First-principles data

Crystal  Space group  System  Theory  Remark  Result  experiment
YGaN₂  P3m1, #156  with the lattice vectors of InGaN₂  DFT-LDA  -  calculated smallest direct gap 2.177 eV  -
CdHgZnSe₃  P3m1, #156  -  DFT-LDA  -  bulk modulus 67 GPa  -
TiSiO4  I41/a  +3% uniaxial strain along [110]  revTPSS  doubtful  hole mass (harmonic mean over directions) 1.346 m_e  -
Ca3SiO  Imma  -1% uniaxial strain along [010]  DFT (PBEsol)  -  volume 20.2 Å³/atom  unstrained Ca3SiO (Pnma): volume 20.98 Å³/atom (diffraction)
PuRh₂Si₂  I4/mmm, #139  +1% isotropic strain within the (100) plane  DFT (r2SCAN)  not the ground state  volume 16.7 Å³/atom  -
Ta₄Mo₃Ir  Pmmm, #47  +2.4% isotropic strain within the (001) plane  DFT (r2SCAN)  -  lattice constant a 3.303 Å; lattice constant b 4.636 Å; lattice constant c 8.817 Å; density 14.81 g/cm³; mean distance to the nearest neighbour 2.745 Å; shortest distance from Ta to its first shell of neighbours 2.723 Å  -
CsAgGeF₆  P312, #149  -  PBEsol+D3  -  bulk modulus 29 GPa  -
BaCaCu₈P₄  C2/m, #12  -  rMS-RPBEl  -  calculated band gap 0.00 eV  -
keatite (silicon dioxide)  P4₃2₁2, #96  +0.75% [001] uniaxial strain  DFT (PBEsol)  -  energy relative to the unstrained cell -0.034 meV/atom; uniaxial stress, positive in tension 0.151 GPa  -
CuIn₄  I4₁/a, #88  -  PET-OMat-S (machine-learned potential)  -  volume 23.9 Å³/atom  -
CsRbAg₆Te₄  C2/m, #12  +1.6% [001] uniaxial strain, lateral dimensions fixed  hybrid DFT (HSE06)  -  calculated smallest direct gap 2.995 eV; energy relative to the unstrained cell 0.566 meV/atom; uniaxial stress, positive in tension 0.275 GPa  -
FeIn₂SnO₆  R3, #146  -  r²SCAN+rVV10  doubtful: the run may have ended in a false, metastable or unconverged electronic or spin state  density of states within about 0.2 eV of the Fermi level 0.480 states/eV per atom; spin polarisation near the Fermi level -94.69 %  -
RbKMg₂BiSb  Amm2, #38  -  rMS-RPBEl  doubtful: it includes the strain energy of another functional's geometry  energy relative to the Imm2 order -0.424 meV/atom  -
Hg₂SeTe  P4̄m2, #115  P4̄m2-type order, 67% pairs of dissimilar atoms  TM  doubtful: it includes the strain energy of another functional's geometry  energy relative to the P-4m2 order with 33% unlike pairs 2.720 meV/atom  -
Cs₃KRb₂O₆  Imm2, #44  +2.4% isotropic strain within the (001) plane  DFT (r2SCAN)  -  mean electron effective mass 0.63 m_e  -
Bi₂CN₂O₂  P3̄m1, #164  -1.2% isotropic strain within the (101̄0) plane  BEEF-vdW  -  energy relative to the unstrained cell 2.238 meV/atom; mean in-plane stress, positive in tension -1.697 GPa  -
Zn₂CrAl₃O₈  R3̄m, #166  -  MS-B86bl  doubtful: it includes the strain energy of another functional's geometry  formation energy -2.37 eV/atom  -
In2GaAl2N5  I-4m2  -  mBJ  -  mean electron effective mass 0.25 m_e  -
strontium digallide (SrGa₂)  P6/mmm, #191  +3% [11̄00] uniaxial strain  DFT (r2SCAN)  -  lowest optical phonon at the zone centre (negative if imaginary) 69.56 cm⁻¹  -
BaCF  C2/m, #12  under +1.5% shear between [100] and [010]  mBJ  doubtful  mean electron effective mass 1.13 m_e  -
Al₂SiO₅  Pnnm, #58  under an applied pressure of 4 GPa  evGW@r²SCAN  -  onset of strong absorption (10 per μm) 10.30 eV; reflectance at 589 nm 4.431 %; refractive index at 589 nm 1.533; extinction coefficient at 589 nm 0.000; refractive index at 193 nm 1.606; extinction coefficient at 193 nm 0.000  Al2SiO5 (andalusite, Pnnm) at ambient pressure: refractive index 1.638 (at 589 nm, mean refractive index)
Nb₂MoO₈  Cmm2, #35  under an applied pressure of 5 GPa  DFT (PBEsol)  -  volume 13.5 Å³/atom  -
CdHg₂ZnTe₄  I4̄, #82  -1.6% isotropic strain within the (001) plane  SOGGA  -  energy relative to the unstrained cell 2.521 meV/atom; mean in-plane stress, positive in tension -0.755 GPa  -
Sc₃HfCo₄  Pmmm, #47  ferromagnetically ordered  DFT (PBEsol)  -  lattice constant a 3.095 Å; lattice constant b 4.360 Å; lattice constant c 8.724 Å; density 7.746 g/cm³; mean distance to the nearest neighbour 2.646 Å  -
Mg₄Co₂NiZn  R3̄m, #166  -  SevenNet-l3i5 (machine-learned potential)  without LO-TO splitting  highest zone-center phonon frequency 278 cm-1  -
VMoRh10  Imm2  -  SevenNet-0 (machine-learned potential)  -  formation energy -0.20 eV/atom  -
Ba₂GeSe₂S₂  P2₁/m, #11  with the lattice vectors of Ba₂SiSe₂S₂  GW (G0W0@HSE06)  -  calculated band gap 3.40 eV  -
Si₅GeSn₄  R3m, #160  +0.5% isotropic strain within the (101̄0) plane  DFT (r2SCAN)  -  lattice constant c 51.48 Å; density 4.368 g/cm³; mean distance to the nearest neighbour 2.456 Å; shortest distance from Sn to its first shell of neighbours 2.581 Å; longest distance from Sn to its first shell of neighbours 2.845 Å; strain normal to the (10-10) plane -0.273 %  -
B2 PdAl  Pm-3m  -0.8% biaxial strain in the (001) plane  hybrid DFT (HSE06)  doubtful: the k-mesh, or the interpolation on it, may be too coarse  volume 14.2 Å³/atom  -
Ta4RuCo7  P2/m  +2.4% biaxial strain in the (001) plane  DFT (r2SCAN)  -  calculated band gap 0.00 eV  -
SrBi2SnO6  R3  -  DFT (r2SCAN)  -  volume 15.6 Å³/atom  -
Cd₂HgO₃  Imm2, #44  -  DFT (r2SCAN)  -  shear modulus (Hill average) 9.96 GPa; Young's modulus (Hill average) 28.94 GPa; Poisson's ratio (Hill average) 0.453; longitudinal speed of sound in a polycrystal 3.885 km/s; transverse speed of sound in a polycrystal 1.136 km/s; elastic Debye temperature 150.0 K  -